Calculated properties

At the MACE-MPA-0 (machine-learned potential) level, Pb6 S1 Se3 Te2 [P3m1, #156] (remark: without LO-TO splitting) shows a maximum zone-center phonon frequency (no LO-TO splitting) of 212 1/cm.

At the GGA-PBE level, tantalum digermanide (TaGe₂) [I4/mmm, #139] (constrained to the WGe₂ lattice) shows a D(E) averaged from about 0.2 eV below to about 0.2 eV above EF of 0.265 states/eV per atom and an average Fermi velocity of 8.110 10⁵ m/s.

At the GGA-PBE level, ZrHfO4 [P-4m2] (at 12 GPa) shows an a-axis length of 3.550 angstrom, a c-axis length of 5.101 angstrom, a crystallographic density Dx of 8.618 g/cm3, a mean nearest-neighbour (NN) spacing of 2.068 angstrom, a d_min(Zr–first shell) of 2.074 angstrom and a largest Zr–ligand distance in the first coordination shell of 2.074 angstrom.

According to DFT-LDA, Si4 Ta1 V1 [P2, #3] (biaxially strained by +2% in the (100) plane) has a D(E) averaged from about 0.4 eV below to about 0.4 eV above EF of 0.402 states/eV per atom and an average of the two in-plane principal stresses (tension taken as positive) of 9.018 GPa.

At the PW91 level, Ag1 In1 [P3m1, #156] shows a V/N of 21.8 A^3/atom.

According to PBE+U, Co3 Li4 O8 Te1 [R-3m, #166] has a V/N of 9.8 A^3/atom.

According to r2SCAN meta-GGA, NbMo2 [P-3m1] has a calculated VBM–CBM gap of 0.00 eV.

According to DFT-LDA, Ge1 O4 Si1 [C2, #5] has a CBM effective mass of 0.62 m0.

According to r²SCAN0, Hg1 S1 Te2 Zn2 [P3m1, #156] has a calculated smallest direct gap of 1.438 eV.

At the r2SCAN meta-GGA level, AuAg2CuIn12 [Pmm2] (+0.8% biaxial strain in the (100) plane) (remark: doubtful) shows a strain energy of 0.528 meV atom⁻¹.

At the GGA-PBE level, Nb1 O6 Pb2 Sb1 [Amm2, #38] shows a ΔEf of -1.69 eV atom⁻¹.

According to GGA-PBEsol, Al6 Ga1 P7 [R3m, #160] has a V/N of 20.4 A^3/atom.

According to MACE-MPA-0 (machine-learned potential), SrIn2P2 [P63/mmc] has a V/N of 26.9 A^3/atom. Experiment gives it a volume of 25.86 Å³/atom (90 K, diffraction).

At the PET-OMat-S (machine-learned potential) level, B2 Co1 Cr1 [Amm2, #38] shows a lowest ω_opt(Γ) (< 0 if imaginary) of 238.4 1/cm.

At the r2SCAN meta-GGA level, BaSrHfZrO6 [P42/mmc] (remark: doubtful: it includes the strain energy of another functional's geometry) shows a ΔEf of -3.60 eV atom⁻¹.

According to SCAN, Si1 Sn1 [R3m, #160] (biaxially strained by -1.5% in the (0001) plane) has a calculated VBM–CBM gap of 0.00 eV.